Task: estimate the r²SCAN+rVV10 result for intermetallic Sr5Zn2Bi5 (C2/m).
Answer: Zn 3d orbital occupancy per atom 10, centroid of the occupied Zn 3d PDOS (E_F = 0) -7.99 eV, Bi 6s orbital occupancy per atom 1.8, centroid of the occupied Bi 6s PDOS (E_F = 0) -11.09 eV, Bi 6p orbital occupancy per atom 4.5 and centroid of the occupied Bi 6p PDOS (E_F = 0) -2.43 eV

Task: estimate the r²SCAN result for CeEr3S6 (cerium erbium sulfide) (P2_1/m).
Answer: electron DOS mass m_de 0.53 m_0, effective density of states for electrons at T = 300 K 9.8e+18 cm^-3, energy offset of the next same-spin conduction band 0.33 eV, spin splitting between the conduction band edges 0.13 eV, density-of-states mass m_d* for holes 20 m_0 and effective DOS N_v (T = 300 K) 2.2e+21 cm^-3

Q: What does r²SCAN+U give for Ni2SiO4 (Fd-3m)?
A: The elastic stiffness constant C11 is 373 GPa, the elastic stiffness constant C12 is 150 GPa and the elastic stiffness constant C44 is 109 GPa.
In the lab, it shows a C11 of 366 GPa (single crystal, 293 K, Brillouin spectroscopy), a C12 of 155 GPa (spinel, single crystal, 298 K) and a C44 of 106 GPa (spinel, single crystal, 298 K).

Q: What does r²SCAN+rVV10 give for C14H34N12O12S4 (P-1)?
A: The ⟨V_Bader⟩(C) is 7.7 Å³, the ⟨V_Bader⟩(H) is 3.6 Å³, the ⟨V_Bader⟩(O) is 17.2 Å³, the ⟨V_Bader⟩(N) is 16.7 Å³ and the ⟨V_Bader⟩(S) is 5.1 Å³.